{"compound": "ScAlO3", "space_group": "R-3c", "method": "r2SCAN meta-GGA", "remark": "without LO-TO splitting", "top zone-centre optical mode [cm-1]": 771}
{"compound": "Al2NP", "space_group": "P3m1", "method": "PET-OMat-S (machine-learned potential)", "remark": "without LO-TO splitting", "top zone-centre optical mode [cm-1]": 626}
{"compound": "Pb2HfTiO6", "space_group": "Pmm2", "system": "under biaxial strain of -0.5% in the (001) plane", "method": "DFT (PBEsol)", "remark": "without LO-TO splitting", "top zone-centre optical mode [cm-1]": 730}
{"compound": "2H-tungsten(IV) selenide", "system": "(0001) in-plane biaxial strain of +2%, no out-of-plane cell relaxation", "method": "GFN1-xTB (tight binding)", "remark": "without LO-TO splitting", "top zone-centre optical mode [cm-1]": 302, "experiment": "unstrained WSe2 (P63/mmc): highest zone-centre phonon = 310 cm⁻¹ (resonant Raman scattering)"}
{"compound": "dipotassium sulfide (K2S)", "space_group": "Fm-3m", "method": "PET-OMat-S (machine-learned potential)", "remark": "without LO-TO splitting", "top zone-centre optical mode [cm-1]": 154}
{"compound": "Ge3Si8C", "space_group": "Cm", "method": "PET-OMAD-S (machine-learned potential)", "remark": "without LO-TO splitting", "top zone-centre optical mode [cm-1]": 636}
{"compound": "trigonal Te", "space_group": "P3121", "method": "PBE+D3", "remark": "without LO-TO splitting", "top zone-centre optical mode [cm-1]": 127, "experiment": "highest zone-centre phonon = 142 cm⁻¹ (crystalline tellurium, Raman scattering)"}
{"compound": "Cu3Au-type ZrIr3", "system": "under biaxial strain of -0.5% in the (001) plane", "method": "DFT (PBE)", "remark": "without LO-TO splitting", "top zone-centre optical mode [cm-1]": 204}
{"compound": "Sc2AlN3", "space_group": "C2/m", "method": "DFT (PBE)", "remark": "without LO-TO splitting", "top zone-centre optical mode [cm-1]": 646}
{"compound": "ordered WS0.5Se1.5", "space_group": "Pmn21", "system": "under biaxial strain of -1.5% in the (001) plane", "method": "PBE+D3(BJ)", "remark": "without LO-TO splitting", "top zone-centre optical mode [cm-1]": 398}
{"compound": "LiCaSb", "space_group": "P4/nmm", "system": "(001) in-plane biaxial strain of +3%, no out-of-plane cell relaxation", "method": "PET-OMat-S+D3(BJ) (machine-learned potential)", "remark": "without LO-TO splitting", "top zone-centre optical mode [cm-1]": 372}
{"compound": "Bi2SSeTe", "system": "ultrathin sheet, isotropic in-plane strain of -0.75%", "method": "PET-OMat-S (machine-learned potential)", "remark": "without LO-TO splitting", "top zone-centre optical mode [cm-1]": 219}
{"compound": "SmMn2Si2", "space_group": "I4/mmm", "method": "MACE-MPA-0 (machine-learned potential)", "remark": "without LO-TO splitting", "top zone-centre optical mode [cm-1]": 341}
{"compound": "A15 V3Ge", "space_group": "Pm-3n", "method": "r2SCAN meta-GGA", "remark": "without LO-TO splitting", "top zone-centre optical mode [cm-1]": 279}
{"compound": "ordered In0.25Ga0.75As", "space_group": "Amm2", "system": "under biaxial strain of +4.5% in the (001) plane", "method": "DFT (PBEsol)", "remark": "without LO-TO splitting", "top zone-centre optical mode [cm-1]": 233}
{"compound": "ordered Sn0.125Si0.875", "space_group": "Pmm2", "system": "cell parameters taken from GeSi7", "method": "r2SCAN meta-GGA", "remark": "without LO-TO splitting", "top zone-centre optical mode [cm-1]": 538}